First-principles data

Cr2Mo2N5 (I4/mmm) by r²SCANh => volume 10.0 Å³ per atom
C2NS5Cl (P1) by r²SCAN+D4 => volume 19.6 Å³ per atom
YHfPt2In (P42/mnm) by r2SCAN => volume 20.3 Å³ per atom
alpha-manganese dioxide by r2SCAN => volume 11.1 Å³ per atom [lab value: volume 11.43 Å³/atom (diffraction)]
sodium perrhenate (Cmcm) by r2SCAN => volume 16.4 Å³ per atom
ZrIr3B (Pm-3m) by r2SCAN => volume 14.3 Å³ per atom
Co5Mo7N12 (R-3) by r2SCAN => volume 9.7 Å³ per atom
V2MoO6 (C2/m) by r²SCAN+U => volume 10.4 Å³ per atom